- orthorhombic CaCu2GeS4 [No. 23]: HSE calculated min. direct gap 2.569 eV, Voigt–Reuss–Hill shear modulus 17.69 GPa, VRH-averaged elastic modulus E 48.28 GPa, VRH Poisson's ratio 0.365, longitudinal wave speed cL in a polycrystal 4.758 km s⁻¹, aggregate shear-wave velocity VS 2.195 km s⁻¹
- NiAs-type MgSe [No. 194], under biaxial strain of +1% in the (0001) plane: GGA-PBEsol calculated min. direct gap 2.297 eV [expt.: unstrained MgSe (zinc blende, F-43m): band gap = 4.05 eV (300 K)]
- orthorhombic BrF3 [No. 36]: optB88-vdW calculated min. direct gap 2.166 eV
- orthorhombic Hf2ZrTiO8 [No. 35]: DD-RSH-CAM calculated min. direct gap 5.615 eV
- SrCdO2 [P4/mmm], on the lattice of SrCaO2: MN12-SX calculated min. direct gap 2.006 eV
- orthorhombic GeAsSe [No. 52], under biaxial strain of +3% in the (001) plane: r²SCAN+D3(BJ) calculated min. direct gap 1.595 eV
- rhombohedral Ga4P3Sb [No. 160]: HSE calculated min. direct gap 0.528 eV
- orthorhombic Sr2Au2AsPO8 [No. 38]: HSE calculated min. direct gap 3.744 eV
- orthorhombic In4GaP3As2 [No. 44], with the lattice vectors of In4GaP3Sb2: HSE calculated min. direct gap 0.391 eV
- monoclinic ScHOSe [No. 11]: evGW@r²SCAN calculated min. direct gap 4.341 eV
- Hf2ZrS3Se3 [P3m1], at 1 GPa: rVV10 calculated min. direct gap 0.883 eV
- α-nitrogen (N), P = 1 GPa: DD-RSH-CAM calculated min. direct gap 14.81 eV [expt.: N2 (Pa-3): optical gap = 8.5 eV (film, 6 K, VUV absorption)]
- trigonal InGa2Al3Sb6 [No. 156], P = 2 GPa: BEEF-vdW (remark: doubtful: the gap is so narrow that the bands may be crossed or inverted) calculated min. direct gap 0.026 eV
- hexagonal SiC [No. 187], uniaxial [0001] strain of -2%: GW (G0W0 from r²SCAN) calculated min. direct gap 2.728 eV [expt.: unstrained SiC (cubic, F-43m): smallest direct gap = 6.0 eV (300 K)]
- rhombohedral TlScF6 [No. 148], uniaxial [0001] strain of +2.4%: r²SCAN calculated min. direct gap 4.795 eV
- AlSiCN [P3m1], +1.2% biaxial strain in the (0001) plane: HLE17 calculated min. direct gap 4.675 eV
- monoclinic Bi2SSeTe [No. 11]: evGW0@r²SCAN calculated min. direct gap 0.994 eV
- zincblende ZnTe, uniaxial ε_[111] = +1.5%, ε⊥ = 0: GGA-PBEsol calculated min. direct gap 1.132 eV [expt.: unstrained ZnTe (F-43m): band gap = 2.26 eV]
- BaPdO3 [P63/mmc]: GW (G0W0 from r²SCAN) calculated min. direct gap 3.341 eV
- MgCdZn3S5 [R3m]: HISS+SOC calculated min. direct gap 3.371 eV
- Ag3SnF7 [Cm]: PBE0 calculated min. direct gap 3.520 eV
- tetragonal LaTeO [No. 139]: GGA-PBEsol calculated min. direct gap 0.283 eV
- monoclinic InAlSe2 [No. 15]: r²SCAN calculated min. direct gap 1.100 eV
- orthorhombic Ga3PAs2 [No. 25]: GGA-PBEsol calculated min. direct gap 0.804 eV